Calculations on ordered Cs0.5Rb0.5ScSe2 in C2/m (-1% [001] uniaxial strain) with PBE yield a reciprocal of the direction-averaged inverse hole effective mass of 0.395 m_e, an elastic strain energy of 0.538 meV per atom and a uniaxial stress σ (positive in tension) of -0.561 GPa.
Calculations on magnesium metasilicate in R3c with PBE yield a reciprocal of the direction-averaged inverse hole effective mass of 1.832 m_e, a G_H of 137.6 GPa, a VRH Young's modulus of 339.8 GPa, an elastic stiffness c11 of 445.7 GPa and an elastic stiffness c12 of 148.1 GPa. Experiment gives MgSiO3 (bridgmanite, Pnma) a shear modulus of 184.2 GPa. Experiment gives MgSiO3 (phase not stated) a Young's modulus of 90 GPa (ceramic).
With r2SCAN+D3(BJ), we obtain for HfSSe in P3m1 (+1.5% biaxial strain in the (0001) plane) a reciprocal of the direction-averaged inverse hole effective mass of 0.299 m_e, an elastic strain energy of 5.095 meV per atom and an avg. in-plane stress (+ = tension) of 2.346 GPa.
With SCAN, we obtain for ordered Ge0.25Sn0.75O2 in P312 a reciprocal of the direction-averaged inverse hole effective mass of 4.288 m_e.
Calculations on double perovskite cesium sodium indium chloride (-1.6% (001) biaxial strain) with PBEsol (remark: doubtful) yield a reciprocal of the direction-averaged inverse hole effective mass of 1.487 m_e.
With revPBE, we obtain for ordered In0.5Al0.5N in P3m1 (+1.5% (0001) biaxial strain) a reciprocal of the direction-averaged inverse hole effective mass of 0.401 m_e.
Calculations on chalcopyrite BeSiAs2 with GLLB-SC yield a reciprocal of the direction-averaged inverse hole effective mass of 0.240 m_e.
Calculations on 2H-tungsten disulfide in P6_3/mmc with vdW-DF-C09 yield a reciprocal of the direction-averaged inverse hole effective mass of 0.616 m_e. Measurements on WS2 (single layer, P63/mmc) find a hole mass of 0.4 m_e (monolayer, film, 110 K, ARPES).
Calculations on B1 lead selenide (+0.8% (001) biaxial strain) with PW91 yield a reciprocal of the direction-averaged inverse hole effective mass of 0.133 m_e, an elastic strain energy of 1.471 meV per atom and an avg. in-plane stress (+ = tension) of 0.994 GPa. As measured, unstrained PbSe (Fm-3m) has a hole mass of 0.34 m_e (weighted average).
Calculations on silica in Cmcm (+1% (100) biaxial strain, out-of-plane dimension fixed) with PBEsol (remark: doubtful) yield a reciprocal of the direction-averaged inverse hole effective mass of 2.040 m_e.
Calculations on lead metaniobate in R3 (-0.5% (0001) biaxial strain) with r2SCAN yield a reciprocal of the direction-averaged inverse hole effective mass of 2.045 m_e, an elastic strain energy of 0.711 meV per atom and an avg. in-plane stress (+ = tension) of -1.159 GPa.
With GLLB-SC, we obtain for wurtzite aluminum antimonide (-4.5% (0001) biaxial strain) a reciprocal of the direction-averaged inverse hole effective mass of 0.267 m_e. In the lab, unstrained AlSb (F-43m) shows a hole mass of 0.4 m_e.
Calculations on Mg6S2Se3Te in P3m1 with r2SCAN yield a reciprocal of the direction-averaged inverse hole effective mass of 0.509 m_e.
With PBEsol, we obtain for B4N3P in Cm (+0.75% biaxial strain in the (001) plane) a reciprocal of the direction-averaged inverse hole effective mass of 0.350 m_e, an elastic strain energy of 1.633 meV per atom and an avg. in-plane stress (+ = tension) of 4.887 GPa.
With r2SCAN, we obtain for Sr2PbTi3O9 (strontium lead titanium oxide) in P4/mmm (-0.5% (001) biaxial strain) (remark: doubtful) a reciprocal of the direction-averaged inverse hole effective mass of 1.409 m_e.
With PW91, we obtain for a 2D sheet of Ga2NCl a reciprocal of the direction-averaged inverse hole effective mass of 0.454 m_e.